Computed values

orthorhombic SrLa2GeN4 (Cmcm, No. 63) | r2SCAN meta-GGA | ratio of bulk to shear moduli (K/G) 2.18 | compressional wave velocity 5.40 km s⁻¹ | S-wave velocity VS 2.88 km s⁻¹ | Debye-averaged speed of sound 3.22 km s⁻¹ | Debye temperature TD 371 K | κ_min 0.93 W/m·K
orthorhombic Na2Li3CoO4 (Pnnm, No. 58) | r2SCAN+U | ratio of bulk to shear moduli (K/G) 1.60 | compressional wave velocity 6.83 km s⁻¹ | S-wave velocity VS 3.99 km s⁻¹ | Debye-averaged speed of sound 4.43 km s⁻¹ | Debye temperature TD 603 K | κ_min 1.7 W/m·K
trigonal Mg6RhPt2 (P-3m1, No. 164) | r2SCAN meta-GGA (remark: metallic, and in good metals electrons carry most of the heat) | ratio of bulk to shear moduli (K/G) 2.97 | compressional wave velocity 4.22 km s⁻¹ | S-wave velocity VS 2.03 km s⁻¹ | Debye-averaged speed of sound 2.28 km s⁻¹ | Debye temperature TD 266 K | κ_min 0.70 W/m·K
MoRh5Zn4 (P4/mmm) | r2SCAN meta-GGA (remark: metallic, and in good metals electrons carry most of the heat) | ratio of bulk to shear moduli (K/G) 2.53 | compressional wave velocity 5.51 km s⁻¹ | S-wave velocity VS 2.81 km s⁻¹ | Debye-averaged speed of sound 3.14 km s⁻¹ | Debye temperature TD 393 K | κ_min 1.1 W/m·K
tetragonal ScTa4Mn5 (P4/mmm, No. 123) | r2SCAN meta-GGA (remark: metallic, and in good metals electrons carry most of the heat) | ratio of bulk to shear moduli (K/G) 1.67 | compressional wave velocity 4.92 km s⁻¹ | S-wave velocity VS 2.84 km s⁻¹ | Debye-averaged speed of sound 3.15 km s⁻¹ | Debye temperature TD 378 K | κ_min 0.96 W/m·K
Ca2Mg2Zn15 (R-3m) | r2SCAN meta-GGA (remark: metallic, and in good metals electrons carry most of the heat) | ratio of bulk to shear moduli (K/G) 1.66 | compressional wave velocity 4.70 km s⁻¹ | S-wave velocity VS 2.71 km s⁻¹ | Debye-averaged speed of sound 3.01 km s⁻¹ | Debye temperature TD 353 K | κ_min 0.87 W/m·K
Cs8Ga5H15 (Fd-3) | r2SCAN meta-GGA | ratio of bulk to shear moduli (K/G) 1.48 | compressional wave velocity 2.51 km s⁻¹ | S-wave velocity VS 1.50 km s⁻¹ | Debye-averaged speed of sound 1.66 km s⁻¹ | Debye temperature TD 173 K | κ_min 0.38 W/m·K
monoclinic In2S5 (Cc, No. 9) | r2SCAN+rVV10 | ratio of bulk to shear moduli (K/G) 2.21 | compressional wave velocity 3.54 km s⁻¹ | S-wave velocity VS 1.88 km s⁻¹ | Debye-averaged speed of sound 2.10 km s⁻¹ | Debye temperature TD 218 K | κ_min 0.49 W/m·K
MnBPO4(OH)2 (P3221) | r2SCAN+U | ratio of bulk to shear moduli (K/G) 2.09 | compressional wave velocity 6.92 km s⁻¹ | S-wave velocity VS 3.74 km s⁻¹ | Debye-averaged speed of sound 4.18 km s⁻¹ | Debye temperature TD 583 K | κ_min 1.8 W/m·K
monoclinic HfSe3 (P2_1/m, No. 11) | r2SCAN+rVV10 | ratio of bulk to shear moduli (K/G) 1.61 | compressional wave velocity 3.13 km s⁻¹ | S-wave velocity VS 1.83 km s⁻¹ | Debye-averaged speed of sound 2.03 km s⁻¹ | Debye temperature TD 210 K | κ_min 0.46 W/m·K
ZnIr2Te4 (Fd-3m) | r2SCAN+rVV10 | ratio of bulk to shear moduli (K/G) 2.16 | compressional wave velocity 3.91 km s⁻¹ | S-wave velocity VS 2.09 km s⁻¹ | Debye-averaged speed of sound 2.34 km s⁻¹ | Debye temperature TD 238 K | κ_min 0.53 W/m·K
Ba2Zn3Ga (Fmmm) | r2SCAN meta-GGA (remark: metallic, and in good metals electrons carry most of the heat) | ratio of bulk to shear moduli (K/G) 4.65 | compressional wave velocity 2.84 km s⁻¹ | S-wave velocity VS 1.16 km s⁻¹ | Debye-averaged speed of sound 1.31 km s⁻¹ | Debye temperature TD 128 K | κ_min 0.31 W/m·K
C9H9F3N2O3S (P21) | r2SCAN+rVV10 | ratio of bulk to shear moduli (K/G) 2.93 | compressional wave velocity 3.62 km s⁻¹ | S-wave velocity VS 1.75 km s⁻¹ | Debye-averaged speed of sound 1.97 km s⁻¹ | Debye temperature TD 275 K | κ_min 0.87 W/m·K
orthorhombic K2CaCdP2 (Ibam, No. 72) | r2SCAN+rVV10 | ratio of bulk to shear moduli (K/G) 1.85 | compressional wave velocity 4.24 km s⁻¹ | S-wave velocity VS 2.37 km s⁻¹ | Debye-averaged speed of sound 2.64 km s⁻¹ | Debye temperature TD 259 K | κ_min 0.54 W/m·K
orthorhombic Ba2SiS4 (Ama2, No. 40) | r2SCAN+rVV10 | ratio of bulk to shear moduli (K/G) 2.21 | compressional wave velocity 4.03 km s⁻¹ | S-wave velocity VS 2.14 km s⁻¹ | Debye-averaged speed of sound 2.39 km s⁻¹ | Debye temperature TD 235 K | κ_min 0.50 W/m·K
tetragonal VGa2Al (I-4m2, No. 119) | r2SCAN meta-GGA (remark: metallic, and in good metals electrons carry most of the heat) | ratio of bulk to shear moduli (K/G) 1.32 | compressional wave velocity 6.51 km s⁻¹ | S-wave velocity VS 3.99 km s⁻¹ | Debye-averaged speed of sound 4.41 km s⁻¹ | Debye temperature TD 540 K | κ_min 1.4 W/m·K
orthorhombic Ta5Ga (Cmmm, No. 65) | r2SCAN meta-GGA (remark: metallic, and in good metals electrons carry most of the heat) | ratio of bulk to shear moduli (K/G) 2.98 | compressional wave velocity 4.26 km s⁻¹ | S-wave velocity VS 2.05 km s⁻¹ | Debye-averaged speed of sound 2.31 km s⁻¹ | Debye temperature TD 265 K | κ_min 0.69 W/m·K
rhombohedral Ba3CaRhO6 (R-3c, No. 167) | r2SCAN meta-GGA | ratio of bulk to shear moduli (K/G) 2.02 | compressional wave velocity 5.29 km s⁻¹ | S-wave velocity VS 2.89 km s⁻¹ | Debye-averaged speed of sound 3.22 km s⁻¹ | Debye temperature TD 380 K | κ_min 0.97 W/m·K
orthorhombic ordered AgIn0.5Al0.5 (Pmm2, No. 25) | r2SCAN meta-GGA (remark: metallic, and in good metals electrons carry most of the heat) | ratio of bulk to shear moduli (K/G) 3.05 | compressional wave velocity 3.86 km s⁻¹ | S-wave velocity VS 1.84 km s⁻¹ | Debye-averaged speed of sound 2.07 km s⁻¹ | Debye temperature TD 233 K | κ_min 0.60 W/m·K
tetragonal Y2CoRuSi2 (P-4m2, No. 115) | r2SCAN meta-GGA (remark: metallic, and in good metals electrons carry most of the heat) | ratio of bulk to shear moduli (K/G) 1.57 | compressional wave velocity 5.79 km s⁻¹ | S-wave velocity VS 3.40 km s⁻¹ | Debye-averaged speed of sound 3.77 km s⁻¹ | Debye temperature TD 426 K | κ_min 1.0 W/m·K
monoclinic MnFe2SnC (C2/m, No. 12) | r2SCAN meta-GGA (remark: metallic, and in good metals electrons carry most of the heat) | ratio of bulk to shear moduli (K/G) 1.68 | compressional wave velocity 5.45 km s⁻¹ | S-wave velocity VS 3.14 km s⁻¹ | Debye-averaged speed of sound 3.49 km s⁻¹ | Debye temperature TD 446 K | κ_min 1.2 W/m·K
rhombohedral MgAl2O4 (R3m, No. 160) | r2SCAN meta-GGA | ratio of bulk to shear moduli (K/G) 1.83 | compressional wave velocity 9.82 km s⁻¹ | S-wave velocity VS 5.52 km s⁻¹ | Debye-averaged speed of sound 6.14 km s⁻¹ | Debye temperature TD 866 K | κ_min 2.6 W/m·K; vs lab value: MgAl2O4 (Fd-3m): Debye temperature = 879 K (from elastic constants, from Voigt-Reuss-Hill speeds of measured elastic constants); MgAl2O4 (spinel, Fd-3m): longitudinal speed of sound = 9.95 km/s, transverse speed of sound = 5.68 km/s
orthorhombic RbP5 (Pmc2_1, No. 26) | r2SCAN+rVV10 | ratio of bulk to shear moduli (K/G) 1.52 | compressional wave velocity 4.27 km s⁻¹ | S-wave velocity VS 2.53 km s⁻¹ | Debye-averaged speed of sound 2.80 km s⁻¹ | Debye temperature TD 285 K | κ_min 0.60 W/m·K
Sc4MgIr2Cu (R-3m) | r2SCAN meta-GGA (remark: metallic, and in good metals electrons carry most of the heat) | ratio of bulk to shear moduli (K/G) 3.21 | compressional wave velocity 4.69 km s⁻¹ | S-wave velocity VS 2.20 km s⁻¹ | Debye-averaged speed of sound 2.48 km s⁻¹ | Debye temperature TD 283 K | κ_min 0.75 W/m·K